First-principles data

Task: estimate the CHGNet 0.3.0 (machine-learned potential) result for NiAs-type PtBi (P63/mmc) (remark: without LO-TO splitting).
Answer: top zone-centre optical mode 116 cm-1

Task: estimate the r²SCAN+rVV10 result for 1T-niobium(IV) selenide (remark: without LO-TO splitting).
Answer: top zone-centre optical mode 310 cm-1

Q: What does PET-OMat-S (machine-learned potential) give for galena (lead sulphide) (remark: without LO-TO splitting)?
A: The top zone-centre optical mode is 41 cm-1.
Experimentally, PbS (Fm-3m) has a highest zone-centre phonon of 65 cm⁻¹ (at 300 K).

Q: What does SevenNet-l3i5 (machine-learned potential) give for HfGeO₄ (hafnium germanate) (Cmmm, #65) (remark: without LO-TO splitting)?
A: The top zone-centre optical mode is 758 cm-1.

Task: estimate the PET-OMat-S (machine-learned potential) result for Cu2Tl2SSe3 (C2) (remark: without LO-TO splitting).
Answer: top zone-centre optical mode 272 cm-1

Q: What does r²SCAN give for HgIn (R-3m, #166) (biaxially strained by +2.4% in the (0001) plane, cell otherwise fixed) (remark: doubtful: the k-mesh, or the interpolation on it, may be too coarse; without LO-TO splitting)?
A: The top zone-centre optical mode is 110 cm-1.

Task: estimate the EAM (force field) result for hcp Ru (P63/mmc) (-1.2% biaxial strain in the (11-20) plane) (remark: without LO-TO splitting).
Answer: top zone-centre optical mode 301 cm-1

Task: estimate the PET-OMAD-S (machine-learned potential) result for Rb₂Mg₅Sn₃ (I4/mmm, #139) (remark: without LO-TO splitting).
Answer: top zone-centre optical mode 261 cm-1